DFT results

When Pt2SeS3 [#12] (600 K) is calculated with r²SCAN+rVV10, the median v_g of heat-carrying phonons along the κ_max direction is 2.4 km s⁻¹ and the τ_median of heat carriers along the axis of largest κ is 28 ps. When MgS [#160] is calculated with r2SCAN meta-GGA (remark: without LO-TO splitting), the highest optical phonon frequency at Γ is 421 cm-1. When MgS (Fm-3m) is measured, the highest zone-centre phonon is 240 cm⁻¹ (infrared spectroscopy).